Computed values

compound	space group	system	functional	remark	result	measured
tetragonal CuCdGe<sub>2</sub>As<sub>4</sub>	I-4, tetragonal	+2.4% biaxial strain in the (001) plane	WC	doubtful: the average over energy may be far from the value at the Fermi level itself, and can even change the other way	DOS within ~0.2 eV of E<sub>F</sub> 0.475 states/eV per atom	-
Hf3Co2Ag3	P-62m	-	DFT (r2SCAN)	-	volume 17 Å³/atom	-
rhombohedral AuCuBr<sub>6</sub>	R-3, rhombohedral	-3% biaxial strain in the (0001) plane	DFT-PBEsol	-	calculated E<sub>g</sub> 0.0 eV	-
Y4CoCuS2	Amm2	-1.5% biaxial strain in the (001) plane	SevenNet-0 (machine-learned potential)	-	volume 21 Å³/atom	-
tetragonal CdPt<sub>2</sub>Al	P4/mmm, tetragonal	-	WC	doubtful: it includes the strain energy of another functional's geometry	formation energy per atom -0.7 eV/atom	-
tetragonal MgLa<sub>2</sub>Zn<sub>3</sub>Al<sub>4</sub>	P-4m2, tetragonal	-	r2SCAN+SOC	-	DOS within ~0.2 eV of E<sub>F</sub> 0.287 states/eV per atom	-
monoclinic Mg<sub>8</sub>Si<sub>3</sub>GeO<sub>16</sub>	Pm, monoclinic	-	DFT (r2SCAN)	-	volume 10 Å³/atom	-
orthorhombic PbNb<sub>6</sub>O<sub>16</sub>	Amm2, orthorhombic	-	DFT-PBEsol	-	formation energy per atom -2.6 eV/atom	-
monoclinic Ga<sub>2</sub>Te<sub>2</sub>S<sub>3</sub>	C2/m, monoclinic	-	rev-vdW-DF2	-	formation energy per atom -0.4 eV/atom	-
trigonal Cd<sub>7</sub>MgS<sub>6</sub>Se<sub>2</sub>	P3m1, trigonal	-	DFT-PBEsol	-	effective mass of electrons 0.12 m_0	-
cubic Gd<sub>3</sub>SnN	Pm-3m, cubic	-	DFT-PBEsol	-	calculated E<sub>g</sub> 0.0 eV	-
cubic AuAl	P2<sub>1</sub>3, cubic	-	PET-OMAD-S (machine-learned potential)	-	volume 16 Å³/atom	-
hexagonal TaNbCo<sub>4</sub>	P-6m2, hexagonal	-	DFT-PBEsol	-	formation energy per atom -0.2 eV/atom	-
Ru3Pt	Imm2	-	DFT (r2SCAN)	-	distance from Ru to its farthest first-shell neighbor 2.735 Å	-
trigonal Hf<sub>2</sub>Ta<sub>2</sub>S<sub>5</sub>Se<sub>3</sub>	P3m1, trigonal	at 1.5 GPa	r2SCAN+D3(BJ)	-	length of lattice vector a 3.521 Å; lattice constant c 23.44 Å; density 7.366 g/cm^3; average nearest-neighbour interatomic distance 2.523 Å; distance from sulfur to the closest atom in its first coordination shell 2.482 Å; distance from S to its farthest first-shell neighbor 2.497 Å	-
tetragonal Ti<sub>2</sub>Co<sub>8</sub>Zn<sub>3</sub>InGa<sub>2</sub>	I4/mmm, tetragonal	-	PET-OMat-S (machine-learned potential)	-	B<sub>0</sub> 165 GPa	-
orthorhombic Ti<sub>3</sub>MoCo<sub>2</sub>Si<sub>3</sub>	Amm2, orthorhombic	-	MACE-MPA-0 (machine-learned potential)	-	polycrystalline shear modulus in the Voigt-Reuss-Hill approximation 85.92 GPa; Young's modulus (Voigt–Reuss–Hill average) 222.8 GPa; Voigt-Reuss-Hill Poisson ratio ν<sub>VRH</sub> 0.296; longitudinal sound velocity v<sub>l</sub> (polycrystalline) 7.050 km/s; speed of sound (shear waves, polycrystal) 3.793 km/s; elastic-constant Debye temperature T<sub>D</sub> 527.6 K	-
monoclinic HgTl<sub>2</sub>PbBr<sub>4</sub>	C2/m, monoclinic	-0.5% biaxial strain in the (100) plane	SevenNet-l3i5 (machine-learned potential)	doubtful: it relaxed to a cell whose proportions differ from the given one's by over 8%	energy relative to the unstrained structure 0.064 meV/atom; mean in-plane stress (negative in compression) -0.054 GPa	-
Ba4PbBr10	I4/m	-	hybrid DFT (HSE06)	-	density 4.611 g/cm^3; average nearest-neighbour interatomic distance 3.270 Å; length of lattice vector a 12.10 Å; lattice constant c 7.655 Å; average of the 8 shortest interatomic distances from the Pb site 3.233 Å	-
CaNi2AlSi	I-4m2	-	BEEF-vdW	-	formation energy per atom -0.5 eV/atom	-
tetragonal Ta<sub>5</sub>Co<sub>4</sub>Mo	P4/mmm, tetragonal	-	rev-vdW-DF2	-	volume 15 Å³/atom	-
orthorhombic C<sub>4</sub>H<sub>6</sub>I<sub>2</sub>N<sub>2</sub>Zn	Cmcm, orthorhombic	at 4 GPa	rVV10	doubtful	reciprocal of the direction-averaged inverse hole effective mass 0.748 m_0	-
trigonal Nb<sub>2</sub>Co<sub>4</sub>Al<sub>3</sub>	P-3m1, trigonal	-	hybrid DFT (HSE06)	doubtful	volume 14 Å³/atom	-
WMoNi2	P4/mmm	-	DFT (LDA)	-	formation energy per atom 0.0 eV/atom	-
rhombohedral Hg<sub>2</sub>Cd<sub>3</sub>S<sub>4</sub>Te	R3m, rhombohedral	-	DFT-PBEsol	-	formation energy per atom -0.4 eV/atom	-
rhombohedral SnCd<sub>4</sub>S<sub>3</sub>Se<sub>2</sub>	R3m, rhombohedral	-	PBE0	-	calculated E<sub>g</sub> 2.1 eV	-
orthorhombic NbNi<sub>2</sub>Al<sub>8</sub>	Immm, orthorhombic	+4.5% biaxial strain in the (100) plane, other dimensions held	optB88-vdW	doubtful: the average over energy may be far from the value at the Fermi level itself, and can even change the other way	DOS within ~0.4 eV of E<sub>F</sub> 0.334 states/eV per atom	-
orthorhombic AlB<sub>4</sub>Sb<sub>5</sub>	Imm2, orthorhombic	-	MACE-MPA-0 (machine-learned potential)	-	polycrystalline shear modulus in the Voigt-Reuss-Hill approximation 42.66 GPa; Young's modulus (Voigt–Reuss–Hill average) 112.5 GPa; Voigt-Reuss-Hill Poisson ratio ν<sub>VRH</sub> 0.318; empirical Vickers hardness estimate 6.442 GPa; longitudinal sound velocity v<sub>l</sub> (polycrystalline) 5.370 km/s; speed of sound (shear waves, polycrystal) 2.773 km/s	-
trigonal TaNbN<sub>2</sub>	P-3m1, trigonal	+1.5% biaxial strain in the (11-20) plane, other dimensions held	DFT-PBEsol	-	DOS within ~0.2 eV of E<sub>F</sub> 0.266 states/eV per atom; energy relative to the unstrained structure 11.38 meV/atom; mean in-plane stress (negative in compression) 11.79 GPa	-
NbAl6	C2/m	-0.8% uniaxial strain along [001]	PBEsol+DMFT	-	maximum dynamically screened moment of a d shell in the paramagnetic state 0.113 μ_B; max. d-shell μ<sub>inst</sub> 1.737 μ_B; quasiparticle mass renormalization 1.038	-
hexagonal BiSeBr	P6<sub>3</sub>mc, hexagonal	-	QSGW	-	calculated minimum direct band gap 2.487 eV	BiSeBr (Pnma): smallest direct gap = 1.54 eV (film, room-temperature photoluminescence peak)
monoclinic Hf<sub>3</sub>Zr<sub>2</sub>Co<sub>2</sub>	C2/m, monoclinic	-	SevenNet-0 (machine-learned potential)	-	polycrystalline shear modulus in the Voigt-Reuss-Hill approximation 17.60 GPa; Young's modulus (Voigt–Reuss–Hill average) 50.18 GPa; Voigt-Reuss-Hill Poisson ratio ν<sub>VRH</sub> 0.426; longitudinal sound velocity v<sub>l</sub> (polycrystalline) 3.605 km/s; speed of sound (shear waves, polycrystal) 1.297 km/s; elastic-constant Debye temperature T<sub>D</sub> 164.5 K	-